First-principles data

According to DFT-r2SCAN, Y2TiNbSi2 [P-4m2, #115] (remark: doubtful: two programs disagree under PBEsol) has a magnetic moment per atom of 0.12 Bohr magnetons per atom.
According to DFT-PBEsol, Re2CoSn3 [Cmmm, #65] (using the Mn2CoSn3 cell parameters) has a magnetic moment per atom of 0.09 Bohr magnetons per atom.
At the WC level, HfVSi2O7 [C2, #5] (under an applied pressure of 3 GPa) shows a magnetic moment per atom of 0.27 Bohr magnetons per atom.
According to DFT-PBEsol, VH4O2BrCl [Cm] (remark: not the ground state) has a magnetic moment per atom of 0.33 Bohr magnetons per atom.
According to DFT-r2SCAN, Sr2Co2GaGe [P4mm, #99] (using the Sr2Ir2GaGe cell parameters) has a magnetic moment per atom of 0.21 Bohr magnetons per atom.
According to DFT (LDA), Ca2Mn4PbGe3 [Amm2, #38] (using the Ba2Mn4PbGe3 cell parameters) has a magnetic moment per atom of 0.86 Bohr magnetons per atom.
At the DFT-PBEsol level, HfCo2Ag [P4/mmm, #123] shows a magnetic moment per atom of 0.21 Bohr magnetons per atom.
According to mBEEF, CuCo5 [P-62m, #189] has a magnetic moment per atom of 1.46 Bohr magnetons per atom.
According to DFT-HSE06, Mn2FeGe [F-43m] has a magnetic moment per atom of 2.81 Bohr magnetons per atom.
According to DFT-PBEsol, Pd2Ni [I4/mmm] (+2% uniaxial strain along [001]) has a magnetic moment per atom of 0.46 Bohr magnetons per atom.
At the AM05 level, MnCuGa [P6_3/mmc, #194] shows a magnetic moment per atom of 1.03 Bohr magnetons per atom.
According to DFT-PBEsol, MnTe (manganese(II) telluride) [Cmc2_1, #36] (+2.4% (100) biaxial strain, out-of-plane dimension fixed) has a magnetic moment per atom of 0.00 Bohr magnetons per atom.
According to DFT (LDA), Mg2CoO3 [P-3m1, #164] has a magnetic moment per atom of 0.50 Bohr magnetons per atom.
At the PBEsol+SOC level, SnV3CGe3 [P3m1, #156] (using the SnSi3CGe3 cell parameters) shows a magnetic moment per atom of 0.30 Bohr magnetons per atom.
At the DFT-HSE06 level, VO3 [R-3m, #166] shows a magnetic moment per atom of 0.25 Bohr magnetons per atom.
According to DFT-r2SCAN, FeIn [Pm-3m, #221] has a magnetic moment per atom of 1.24 Bohr magnetons per atom.
At the rev-vdW-DF2 level, MoI3 [C2/m] shows a magnetic moment per atom of 0.00 Bohr magnetons per atom.
At the DFT-HSE06 level, MnNi2O6 [P-31m, #162] shows a magnetic moment per atom of 0.33 Bohr magnetons per atom.
At the DFT-HSE06 level, Ni10SnSi [C2/m, #12] (remark: doubtful: the cell isn't fully relaxed) shows a magnetic moment per atom of 0.52 Bohr magnetons per atom.
According to WC, Fe3Al2Ge [P-3m1, #164] has a magnetic moment per atom of 0.17 Bohr magnetons per atom.
At the DFT (LDA) level, PbMn2O6 [P-31m, #162] (remark: not the ground state) shows a magnetic moment per atom of 0.64 Bohr magnetons per atom.
At the HISS level, TlErTe2 [R-3m, #166] (remark: not the ground state; doubtful: the run may have ended in a false, metastable or unconverged electronic or spin state) shows a magnetic moment per atom of 0.67 Bohr magnetons per atom.
At the DFT-r2SCAN level, MnSc2S2Se2 [P1, #1] shows a magnetic moment per atom of 0.71 Bohr magnetons per atom.
At the r2SCAN+SOC level, L10 CoPt (uniaxial strain ∥ [110]: -1.2%) shows a magnetic moment per atom of 1.20 Bohr magnetons per atom. In experiments on unstrained CoPt (P4/mmm), the net moment is 1.2 μB/atom.
According to DFT-HSE06, VNi [Pm-3m, #221] has a magnetic moment per atom of 1.50 Bohr magnetons per atom.
According to WC, ErTeF [P4/nmm, #129] has a magnetic moment per atom of 0.89 Bohr magnetons per atom.
At the GAM level, Pd6FeCoAg4 [I4/mmm, #139] (remark: not the ground state) shows a magnetic moment per atom of 0.53 Bohr magnetons per atom.
According to DFT-r2SCAN, Cu2SiO4 [I-42d] (-0.8% biaxial strain in the (001) plane) has a magnetic moment per atom of 0.29 Bohr magnetons per atom.
According to DFT-HSE06, RbOsF6 [R-3m, #166] has a magnetic moment per atom of 0.38 Bohr magnetons per atom.
At the MS0 level, L12 CrPd3 (-1.5% strain along the [001] axis, no transverse cell relaxation) shows a magnetic moment per atom of 0.00 Bohr magnetons per atom.
At the DFT-PBEsol level, PdRuF6 [R-3, #148] (-0.5% (0001) biaxial strain) (remark: doubtful: two programs disagree under PBEsol) shows a magnetic moment per atom of 0.00 Bohr magnetons per atom.
At the DFT-PBEsol level, MnPd2In [Fm-3m, #225] (under an applied pressure of 10 GPa) shows a magnetic moment per atom of 1.01 Bohr magnetons per atom.